{"compound": "NiCuSrAs2", "space_group": "I-4m2, no. 119", "method": "PBEsol", "volume [Å³ per atom]": 18}
{"compound": "InSb (indium(III) antimonide)", "measured": "volume 33.85 Å³/atom (diffraction)", "method": "PBE", "volume [Å³ per atom]": 36}